Q: What does LAK give for the (110) surface of anatase TiO2 (I41/amd) (6.7 Å film)?
A: The calculated minimum vertical band gap is 2.710 eV.
As measured, bulk TiO2 (anatase, I41/amd) has a smallest direct gap of 3.98 eV (experiment quoted from earlier work).

Q: What does DFT (r2SCAN) give for Zr6Ni2Si5Ge (P1, #1) (far pair)?
A: The density of states within about 0.4 eV of the Fermi energy is 0.460 states/eV per atom.

Q: What does vdW-DF2 give for neutral V_Ga in Ga2SSe2 (Imm2, #44) (45-atom cell)?
A: The total magnetic moment per cell is 1 Bohr magnetons and the highest spin magnetic moment among all atomic sites is 0.402 Bohr magnetons.

Q: What does HSE12s give for Sr4Ta2PN5 (P1, #1) (middle pair)?
A: The calculated maximum bandgap in the neighbourhood of the Fermi energy is 2.404 eV and the calculated HOMO-LUMO gap is 2.404 eV.

Task: estimate the HLE17 result for Tl5InS4 (C2/m, #12).
Answer: hole conductivity effective mass (directional harmonic mean) 0.719 m_0

Q: What does DFT (r2SCAN) give for Mn3Fe2Co2 (R-3m, #166)?
A: The enthalpy of formation is 0.5 eV/atom.

Task: estimate the DFT (PBEsol) result for a neutral Pd-on-Cu antisite in ScPdCu (Cmcm) (36-atom cell).
Answer: density of states within about 0.4 eV of the Fermi energy 0.627 states/eV per atom

Q: What does PET-OMAD-S (machine-learned potential) give for Au2SnBi (Pmmn, #59)?
A: The G_H is 20.82 GPa, the modulus of elasticity (Hill average) is 57.76 GPa, the Voigt-Reuss-Hill Poisson ratio ν_VRH is 0.387, the speed of sound (longitudinal, polycrystalline) is 2.991 km s⁻¹, the transverse acoustic velocity v_T in polycrystalline form is 1.284 km s⁻¹ and the θ_D from elastic constants is 150.3 K.

Q: What does DFT (r2SCAN) give for NaLiO2 (P63/mmc, #194)?
A: The enthalpy of formation is -1.4 eV/atom.

Task: estimate the hybrid DFT (HSE06) result for Y2Sc2CSb2 (I4/mmm, #139).
Answer: density of states within about 0.2 eV of the Fermi energy 0.775 states/eV per atom

Task: estimate the hybrid DFT (HSE06) result for the (110) surface of La4SbSe2S (Imma) (12.2 Å film).
Answer: density of states within about 0.2 eV of the Fermi energy 0.433 states/eV per atom

Task: estimate the DFT (PBEsol) result for Rb5TlCl2Br4 (Cm, #8).
Answer: G_H 7.36 GPa, modulus of elasticity (Hill average) 19.10 GPa, highest zone-center phonon frequency of the computed cell 136.4 cm⁻¹, ΔE_mix vs. P-3m1 Tl3ClBr2 and P-3m1 Rb3ClBr2 1.580 meV per atom, Voigt-Reuss-Hill Poisson ratio ν_VRH 0.297 and speed of sound (longitudinal, polycrystalline) 2.603 km s⁻¹

Task: estimate the DFT (PBEsol) result for neutral V_Ga (site 4 of 4) in InGa7P8 (Amm2, #38) (32-atom cell).
Answer: average outward relaxation of the first-neighbor shell around the defect -0.217 angstrom and largest displacement of a host atom 0.318 angstrom

Q: What does BEEF-vdW give for the (110) facet of VMnRuZn (F-43m, #216) (8.3 Å film) (remark: doubtful)?
A: The work function Φ is 4.8 eV.

Q: What does DFT (r2SCAN) give for S_Cl (site 1 of 2) in Li6NCl3 (P-3m1, #164) (1 in 12) (remark: doubtful: the moment doesn't fit the electron count, so bands are partly filled on this k-mesh)?
A: The total magnetic moment per cell is 0.777 Bohr magnetons and the highest spin magnetic moment among all atomic sites is 0.142 Bohr magnetons.

Task: estimate the hybrid DFT (HSE06) result for Au substituting for Zn (site 2 of 6) in MgZn6Se5Te2 (R3m) (1 in 18) (remark: doubtful: a missing or small moment may come from starting with too little spin, or none).
Answer: calculated maximum bandgap in the neighbourhood of the Fermi energy 0.669 eV, calculated HOMO-LUMO gap 0.000 eV, total magnetic moment per cell 0.000 Bohr magnetons and highest spin magnetic moment among all atomic sites 0.000 Bohr magnetons

Q: What does PET-MAD-S 1.6 (machine-learned potential) give for the (100) facet of LaPt2ZnSi (P4/nmm, #129) (8.4 Å film)?
A: The surface energy is 1.2 J/m2.

Task: estimate the TM result for the (001) facet of Ta2Rh2In (I4/mmm, #139) (8.4 Å film).
Answer: density of states within about 0.2 eV of the Fermi energy 1.113 states/eV per atom

Q: What does PET-OMAD-S (machine-learned potential) give for Ta3Nb4N7 (I4/mmm, #139)?
A: The bulk modulus B is 308 GPa.

Q: What does DFT (r2SCAN) give for a neutral Cu vacancy in Pd2CuIn (P4/mmm) (32-atom cell, from the pure elements)?
A: The defect formation energy is 0.8 eV.

Q: What does hybrid DFT (HSE06) give for Ag_Mg in MgAl2GeO6 (C2/c, #15) (1 in 4)?
A: The calculated maximum bandgap in the neighbourhood of the Fermi energy is 3.056 eV, the calculated HOMO-LUMO gap is 1.584 eV, the total magnetic moment per cell is 1 Bohr magnetons and the highest spin magnetic moment among all atomic sites is 0.516 Bohr magnetons.

Q: What does PET-OMat-S (machine-learned potential) give for Hf2ZrNbN4 (R-3m, #166)?
A: The G_H is 131.9 GPa, the modulus of elasticity (Hill average) is 336.9 GPa, the elastic constant C11 is 423.1 GPa, the elastic constant C12 is 159.1 GPa, the elastic constant C13 is 185.3 GPa and the elastic constant C33 is 364.0 GPa.

Q: What does hybrid DFT (HSE06) give for the (110) facet of MgRhCuSn (F-43m, #216) (6.7 Å film)?
A: The work function Φ is 4.3 eV.

Task: estimate the N12 result for AgAuB2O4 (C2, #5).
Answer: hole conductivity effective mass (directional harmonic mean) 1.915 m_0

Q: What does MACE-MPA-0 (machine-learned potential) give for CsHgTlCl6 (P312, #149)?
A: The G_H is 2.82 GPa, the modulus of elasticity (Hill average) is 7.59 GPa, the elastic constant C11 is 21.74 GPa, the elastic constant C12 is 14.97 GPa, the elastic constant C13 is 4.15 GPa and the elastic constant C33 is 5.81 GPa.

Task: estimate the DFT (r2SCAN) result for the (10-11) facet of CoPt2Al4 (R-3m, #166) (10.7 Å film).
Answer: calculated E_gap 0.0 eV

Q: What does DFT (r2SCAN) give for the (010) facet of Ta5Mo3 (C2/m, #12) (6.4 Å film)?
A: The density of states within about 0.2 eV of the Fermi energy is 1.058 states/eV per atom.

Q: What does DFT (PBEsol) give for Cs2PuCl6 (P-3m1, #164)?
A: The unit cell dimension a is 7.371 angstrom and the lattice parameter c is 6.029 angstrom.
In the lab, it shows a = 7.44, c = 6.04 Å (J1_13 type).

Q: What does DFT (r2SCAN) give for a neutral Se vacancy (next to 1 As) in a sheet of AsSe2 (30-atom cell)?
A: The calculated maximum bandgap in the neighbourhood of the Fermi energy is 1.270 eV and the calculated HOMO-LUMO gap is 1.270 eV.

Q: What does r2SCAN+SOC give for Sb5Se8 (F-43m)?
A: The density of states within about 0.4 eV of the Fermi energy is 0.210 states/eV per atom.

Q: What does optB88-vdW give for Y substituting for La in La2PbI2 (P-3m1) (1 in 14)?
A: The calculated HOMO-LUMO gap is 0.167 eV.

Q: What does DFT (r2SCAN) give for the (010) surface of InGa3P2As2 (Cm) (10.0 Å film)?
A: The calculated E_gap is 1.2 eV.